Simulation summary

Task: estimate the r2SCAN+U with independent particles and r2SCAN+U's gap, at 589 nm result for hübnerite (MnWO₄).
Answer: Δn at 589 nm (for hν < direct E_g) 0.272 and refractive index at 589 nm (for photon energies below the direct gap) 2.54

Q: What does r²SCAN give for ZrSbO₄ [P1̄]?
A: The phonon thermal conductivity κ_ph in the direction where it is highest, from the Boltzmann equation with r2SCAN at 300 K is 2.32 W/(m·K).

Task: estimate the derived from displacements and Berry phases for the dielectric response (r2SCAN+U) result for Cu5O2(AsO4)2 [P-1].
Answer: wavenumber of the lowest infrared-active vibration 101 cm^-1

Task: estimate the r²SCAN result for Zn₂GeTe₄ [I4̄].
Answer: ε_∞ (r2SCAN) 10.47

Task: estimate the strained cells' levels (r2SCAN, without spin-orbit coupling) result for stannite-type CuZn₂InS₄.
Answer: deformation potential constant E_1 for electrons 5.6 eV

Task: estimate the r²SCAN result for GdCo₃ZnB [P6/mmm].
Answer: maximum atomic magnetic moment μ_max 7.24 μ_B, saturation magnetization 0.73 T and energetic preference for ferromagnetism over the lowest-lying alternative ordering -55 meV per magnetic atom

Task: estimate the r²SCAN result for Sn₃O₄ [P2₁/c].
Answer: bulk modulus B 33 GPa

Q: What does r²SCAN give for NaZnAl [Imma]?
A: The crystal density is 3.34 g cm⁻³, the decomposition energy (negative if stable) is 20 meV per atom, the atomisation energy per atom is 2.07 eV/atom and the DOS(E_F) is 0.27 per eV per atom.

Q: What does r²SCAN give for Ti3NbO8 [P2/m]?
A: The cell volume per atom is 10.8 Å³/atom.

Task: estimate the GGA-PBEsol result for YMn₄In₄Al₄ [I4/mmm].
Answer: mean current spin polarization ⟨P⟩ (e-ph scattering only) 47 %, phonon-limited current spin polarization P, maximized over direction 50 %, magnitude of the mean spin polarization P of the phonon-limited conductivity 47 % and phonon-limited electrical resistivity at 300 K in the lowest-resistivity direction 32.54 μΩ·cm

Experimentally, HfSe2 (P-3m1) has a smallest direct gap of 2.02 eV (1T, reflectivity).
Q: What does HSE give for 1T-HfSe₂?
A: The calculated minimum direct band gap is 2.27 eV.

Task: estimate the r²SCAN result for Ba2ZnTeO6 [C2/m].
Answer: magnetic moment per atom 0.00 Bohr magnetons per atom

Task: estimate the anisotropic Eliashberg theory in r2SCAN result for Sr₃In₂Ge [Cmcm].
Answer: anisotropic Eliashberg T_c (r2SCAN, with any spin-orbit correction) 0.0 K

Q: What does Boltzmann equation in r2SCAN, with S's mass set to 127.6 give for ordered BeTe₀.₅S₀.₅ [I4̄2d] (temperature: 300, grain: 20, mass of: S, mass: 127.6)?
A: The average lattice thermal conductivity at 300 K for a grain size of 20 nm (BTE, r2SCAN, atomic mass of one element modified) is 8.39 W/(m·K).

Q: What does HSE06+D3 give for TlLaI [R3̄m]?
A: The calculated minimum direct band gap is 1.35 eV, the crystal density is 7.44 g cm⁻³ and the decomposition energy (negative if stable) is 33 meV per atom.

Task: estimate the HSE result for MgMnF₆ [R3̄] (remark: relaxed again to a volume 11% larger than its try's).
Answer: ω_max(Γ) in HSE06 without LO-TO splitting 671 cm^-1, IR intensity of the strongest mode (HSE06) 1242 km/mol per formula unit, total IR intensity per unit volume (HSE06) 30.49 km/mol per Å³, HSE06 IR intensity ratio I_max/ΣI 41 % and position of the strongest IR peak (HSE06) 614 cm^-1

Task: estimate the r2SCAN+U result for NbV₃O₈ [Amm2].
Answer: calculated minimum direct band gap 0.59 eV

Task: estimate the r2SCAN+rVV10 result for Ba₅In₄Sb₆ [Pmmn].
Answer: bulk modulus B 35 GPa

Q: What does r²SCAN give for Rh4Sn3As [Pm]?
A: The shear modulus is 47 GPa and the E-modulus is 127 GPa.

Q: What does r2SCAN+rVV10 give for the (001) surface of In3AlCl6 [Cmc21]?
A: The surface energy per unit area is 0.12 J m⁻².

Task: estimate the r²SCAN result for CaCoN [P4₂/mmc].
Answer: crystal density 4.20 g cm⁻³, decomposition energy (negative if stable) -21 meV per atom and atomisation energy per atom 4.58 eV/atom

Q: What does r²SCAN give for LuNi5 [P6/mmm]?
A: The crystal density is 10.04 g cm⁻³, the decomposition energy (negative if stable) is -15 meV per atom, the atomisation energy per atom is 4.90 eV/atom and the DOS(E_F) is 0.72 per eV per atom.

Q: What does r²SCAN give for SnAsN₃ [P2₁]?
A: The crystal density is 5.15 g cm⁻³, the decomposition energy (negative if stable) is 492 meV per atom and the atomisation energy per atom is 3.65 eV/atom.

Task: estimate the r²SCAN result for Ta₂GeC [P6₃/mmc].
Answer: magnetic moment per atom 0.00 Bohr magnetons per atom

Task: estimate the r²SCAN result for PbAl₂S₄ [I422].
Answer: heat of formation -1.10 eV/atom

Q: What does r2SCAN+U give for Ba3FeTa2O9 [P-3m1] (remark: without scattering by spins)?
A: The κ_L along a at 300 K (BTE, r2SCAN+U) is 5.35 W/(m·K), the r2SCAN+U phonon thermal conductivity in the b direction at 300 K from the Boltzmann transport equation is 4.92 W/(m·K) and the orientation-averaged κ_ph at 300 K with all elements monoisotopic (Boltzmann transport, r2SCAN with a Hubbard U correction) is 4.77 W/(m·K).

Q: What does a calculation of effective masses (r2SCAN on HSE06's structure, without spin-orbit coupling) give for Sr₄AsI₅ [C2/m]?
A: The energy separation between the CBM and the opposite-spin conduction band edge is 0.00 eV, the CB to CB+1 separation ΔE at the CBM k-point is 1.10 eV, the smallest separation ΔE_min to the next band for near-edge hole states is 0.18 eV, the lowest hole effective mass in any crystal direction is 0.48 m0, the energy separation between the VBM and the opposite-spin valence band edge is 0.00 eV and the splitting between the top two valence bands at the VBM is 0.27 eV.

Task: estimate the Ziman's formula (on r2SCAN's electron-phonon coupling, with PBEsol's spin-orbit correction) result for LaPt₂B₂C [I4/mmm].
Answer: phonon-limited TCR at 300 K (r2SCAN, including any SOC correction) 0.415 % per K

Q: What does r2SCAN+rVV10 give for the (010) β-SeO₂ surface [Pmc2₁]?
A: The surface energy per unit area is 0.44 J m⁻².

Q: What does r²SCAN give for the (0001) surface of Lu6TeO12 [R-3]?
A: The ionization potential (IP) is 6.23 eV.

Q: What does r²SCAN give for the (113) surface of Ta2CoAl8 [P4/mmm] (no spin)?
A: The workfunction is 4.60 eV.

Task: estimate the a model fitted to full electron-phonon transport (PBEsol, on bands fitted to HSE06's) result for InSnO3 [P-31m].
Answer: highest direction-averaged electron power factor (PF), modelled by a fit to full matrix elements 3.2 μW/(cm K²)